Computed values

anti-K2NiF4-type Ba4As2O(101) slab, terminated by half a layer of BaO over Ba, from the bulk band edges by r²SCAN+rVV10 -> electron affinity χ 1.28 eV
Hg3SeS2(110) slab [Cc], terminated by S over Hg and Se and, on the other side, terminated by Hg over S and Hg by r²SCAN+rVV10 -> mean surface energy γ 0.42 J/m², isotropic part of the mean tensile surface stress 0.0 N/m
K2Te3 (potassium tritelluride) [Pnma], substitutional Sb impurity at the Te site (Sb_Te), site 4c at 0.38 0.25 0.19 by r²SCAN+rVV10 with HSE06 band edges (remark: further charges may be stable) -> charge-state transition level (0/1-) referenced to the VBM 0.93 eV, charge-state transition level (0/1-) under the CBM 0.33 eV
SnHfO4 [Cmmm], Sn vacancy (V_Sn) by r²SCAN with HSE06 band edges -> zero-phonon transition energy for electron capture by the q = -3 defect 2.27 eV, d_FC (electron capture, initial charge state -3) 1.47 eV, average phonon energy ⟨ħω⟩ for electron trapping at a defect of charge -3 50 meV, lower bound on the Huang–Rhys factor S for electron capture in charge state -3 29.6, classical nonradiative multiphonon (NMP) barrier for electron capture in charge state -3 0.11 eV, peak photon energy emitted if electron capture by the -3 charge state is radiative 0.79 eV
Zn3Ho(101) slab [Pnma], terminated by HoZn over Zn by r2SCAN -> surface energy σ 1.46 J/m²
columbite-type nickel metavanadate by r²SCAN+U -> V/N 9.8 Å^3/atom [measured: NiV2O6 (P-1): volume 10.88 Å³/atom (diffraction)]
cubic silver phosphate(100) slab, terminated by half a layer of Ag over 2 O, from the bulk band edges by r2SCAN -> ionization energy 5.91 eV
HfZrO4 (HZO) [Pc], complex formed by an O vacancy and a substitutional F impurity at the O site (V_O–F_O), an ordered alloy by HSE06 -> metastable charge-state transition level (0/1-) referenced to the VBM 5.09 eV, metastable charge-state transition level (0/1-) under the CBM 0.49 eV, metastable charge-state transition level (1-/2-) referenced to the VBM 5.08 eV, metastable charge-state transition level (1-/2-) under the CBM 0.50 eV, metastable charge-state transition level (2-/3-) referenced to the VBM 5.09 eV, metastable charge-state transition level (2-/3-) under the CBM 0.50 eV